r2SCAN+D3(BJ) run on PI5 [P4/nmm], at 2 GPa finished: mean atomic volume = 35.6 A^3/atom
GAM run on MgLa2SiS6 [R-3] finished: θD^el = 247.2 K
DD-r2SCANH run on wurtzite cadmium(II) sulfide finished: computed bandgap = 2.54 eV; vs experiment: band gap = 2.4 eV (greenockite)
GW (G0W0 from HSE06) run on CdPb4S5 [I4/mmm] finished: computed Eg (direct) = 1.421 eV
LAK run on Hf2Zr2Al3 [P6/mmm] finished: density of states within about 0.2 eV of the Fermi energy = 0.428 states/eV per atom
GGA-PBEsol run on Ag3HfF7 [Cm], +1.2% uniaxial strain along [100] (remark: doubtful) finished: reciprocal of the direction-averaged inverse hole effective mass = 6.034 m_e
HSE06 hybrid DFT run on Rh3Zn2As [P-3m1], on the lattice of Rh3Zn2Sb finished: density of states within about 0.2 eV of the Fermi energy = 0.232 states/eV per atom
rVV10 run on carbon disulphide (CS2) [P42/mnm], at a pressure of 2 GPa finished: mean atomic volume = 22.0 A^3/atom
HSE06 hybrid DFT run on Lu3Ru2Zn4 [C2/m] finished: computed bandgap = 0.00 eV
GGA-PBEsol run on AgAuN2O6 [P2], at a pressure of 4 GPa (remark: doubtful) finished: reciprocal of the direction-averaged inverse hole effective mass = 1.783 m_e
B3PW91 run on α-YDS finished: computed Eg (direct) = 6.988 eV
r2SCAN meta-GGA run on TiW2TaSi4 [Pmm2] finished: mean atomic volume = 14.9 A^3/atom
TPSS run on Ga4Al4AsPSb6 [Cm] finished: density of states within about 0.4 eV of the Fermi energy = 0.053 states/eV per atom
HSE06 hybrid DFT run on Ti2Sn [P63/mmc] finished: mean atomic volume = 17.9 A^3/atom; vs experiment: volume = 17.81 Å³/atom (diffraction)
SevenNet-0 (machine-learned potential) run on TiAg2Al [Fm-3m] finished: lowest zone-centre optic mode frequency (negative when imaginary) = 82.14 cm⁻¹
DFT-LDA run on RbCrSe2 [R-3m], udud magnetic order finished: maximum spin magnetic moment on a single atom = 2.746 μ_B, ΔE relative to the FM-initialised state = 63.02 meV per Cr atom